DFT results

At the r2SCAN+rVV10 level, a (10-10)-oriented Ga3Ge2IrMg3 surface [P-62m, no. 189] (17.7 Å thick film) shows a DOS near E_F (about ±0.2 eV) of 0.345 states/eV per atom. According to BEEF-vdW, a neutral La-on-Al antisite defect in AlCu3La2 [P6_3/mmc, no. 194] (36-atom supercell, referenced to the pure elements) (remark: doubtful: it includes the strain energy of another functional's geometry) has an E_f of 2.79 eV. At the MVS level, the (110) surface of MgRhPdZn [F-43m] (6.4 Å film) shows a DOS near E_F (about ±0.2 eV) of 0.327 states/eV per atom. At the LDA level, a (001)-oriented Au3Sc surface [Pmmn, no. 59] (5.0 Å thick film) shows a WF of 4.91 eV. At the PBEsol level, Zr-site Hf (next to 6 C) in C3In2N3Zr8 [P-3m1, no. 164] (1/24 substitution) shows an energy of substitution of -0.11 eV. At the PBEsol level, O6ReSr3 [I4/m, no. 87] shows a DOS near E_F (about ±0.4 eV) of 0.401 states/eV per atom, a spin polarisation near the Fermi level of 40.98 % and a maximum site-projected spin moment of 0.422 Bohr magnetons. At the PET-OMat-S (machine-learned potential) level, Ru6TaTi5 [Immm, no. 71] shows an E_form of -0.69 eV atom⁻¹. According to SevenNet-l3i5 (machine-learned potential), Sn-site vanadium in Au5Sn [R32, no. 155] (1/4 substitution) has an energy of substitution of 0.26 eV. At the optB88-vdW level, Ca-site Y in Ca2CuO3 [Immm, no. 71] (1/10 substitution) shows a DOS near E_F (about ±0.4 eV) of 0.178 states/eV per atom. At the r2SCAN level, B3Ba4N6Sr [Im-3m, no. 229] shows a DOS near E_F (about ±0.4 eV) of 0.469 states/eV per atom. According to PBEsol, a (010)-oriented MoO5V surface [Cm, no. 8] (7.4 Å thick film) has an ionization energy of 5.27 eV. At the PBEsol level, As4BGa4Sb [R3m, no. 160] shows a volume per atom of 21.9 Å3/atom. According to r2SCAN, Ba2BrCl3H2 [Pm, no. 6] has a ρ of 3.692 g/cm^3, a nearest-neighbor distance averaged over all atoms of 2.478 Å, an a of 5.237 Å, a b lattice parameter of 5.327 Å, a c lattice constant of 7.465 Å and a β (conventional cell) of 90.70 °. At the PET-OMat-S (machine-learned potential) level, a (110)-oriented AlFeO4 surface [I4_1md, no. 109] (8.7 Å thick film) (remark: not the ground state) shows a surface energy of 0.73 J m⁻². At the PBEsol level, a (110)-oriented In3Ir surface [Pnma, no. 62] (8.3 Å thick film) shows a DOS near E_F (about ±0.2 eV) of 0.419 states/eV per atom. At the PBEsol+SOC level, NaNdSe2 [R-3m] shows a net spin moment of 0.74 μB per atom. According to PBEsol, a neutral Cu-on-Pt antisite in RuPt2CuAl2 [P-4m2] (24-atom cell, from the pure elements) has an E_f of 1.32 eV. According to r2SCAN, a neutral Rh-on-Zn antisite in La6RhZn2 [P-62m] (27-atom cell, from the pure elements) has an E_f of -0.86 eV. At the r2SCAN-L level, a neutral vacant Al site (next to 8 Al and 4 Cu) in Al6CuTa [P4/mmm, no. 123] (supercell of 32 atoms) shows a DOS near E_F (about ±0.4 eV) of 0.476 states/eV per atom. According to r2SCAN, a neutral Al-on-Sb antisite defect in AlC2SbZr4 [P-6m2, no. 187] (supercell of 32 atoms) has an average nearest-neighbor outward relaxation at the defect site of -0.001 Å and a greatest distance moved by any host atom of 0.078 Å. According to r2SCAN, Pd-site Fe in Pd3Se8 [R-3, no. 148] (1/9 substitution) has an energy of substitution of 0.14 eV. At the r2SCAN level, Cl6MgMnRb [C2, no. 5] shows a net spin moment of 0.44 μB per atom. At the HSE06+D3(BJ) level, CSSeTa2 [P2/m, no. 10] shows a DOS near E_F (about ±0.4 eV) of 0.192 states/eV per atom and a ΔE_mix vs. R-3m Ta2CS2 and R-3m Ta2CSe2 of 0.423 meV/atom. At the DD-r2SCANH level, Se-site I (next to 3 Hf) in Hf2S4Se2Zr [P3m1, no. 156] (1/8 substitution) (remark: doubtful) shows a net μ_spin per cell of 0.500 Bohr magnetons and a maximum site-projected spin moment of 0.065 Bohr magnetons. According to r2SCAN+rVV10, In8MgSe7 [Cm, no. 8] (intermediate defect pair) (remark: doubtful) has an E_int of the pair (< 0 for attraction) of -0.497 eV. At the r2SCAN level, Te-site Cl (site 1 of 2) in P3PtTe4Y8 [R-3m, no. 166] (25% Cl-doped) shows a DOS near E_F (about ±0.4 eV) of 0.538 states/eV per atom. Experimentally, undoped S3Ti (P21/m) has a band gap of 0.9 eV (77 K, photocurrent spectroscopy). According to optB86b-vdW, Ti-site Ni in S3Ti [P2_1/m, no. 11] (1/8 substitution) has a calculated maximum gap around the Fermi energy of 0.250 eV and a calculated HOMO-LUMO energy gap ΔE_HL of 0.250 eV. At the r2SCAN+rVV10 level, Cl-site O (2-fold site) in Cl3KMn [I4/mcm, no. 140] (1/24 substitution) shows a net μ_spin per cell of 1 Bohr magnetons and a maximum site-projected spin moment of 4.482 Bohr magnetons. At the HSE06 level, Ga substituting for B (9-fold site) in Fe3B4 [Immm] (1 in 20) shows a DOS near E_F (about ±0.4 eV) of 0.211 states/eV per atom, a spin polarisation near the Fermi level of -37.22 %, a net μ_spin per cell of 45.79 Bohr magnetons and a maximum site-projected spin moment of 3.347 Bohr magnetons. At the r2SCAN level, a neutral vacant K site in KO2Y [P6_3/mmc, no. 194] (supercell of 32 atoms) shows a net μ_spin per cell of 1 Bohr magnetons and a maximum site-projected spin moment of 0.086 Bohr magnetons. Measurements on Al2O3 (phase not stated) find a band gap of 8.8 eV (direct). At the TASK level, Al2O3 [Pbcn, no. 60] shows a calculated maximum gap around the Fermi energy of 8.156 eV and a calculated HOMO-LUMO energy gap ΔE_HL of 8.156 eV. At the r2SCAN+SOC level, a neutral In-on-Al antisite (site 2 of 2) in InGaAlP3 [Pm] (24-atom cell, from the pure elements) shows an E_f of 0.77 eV.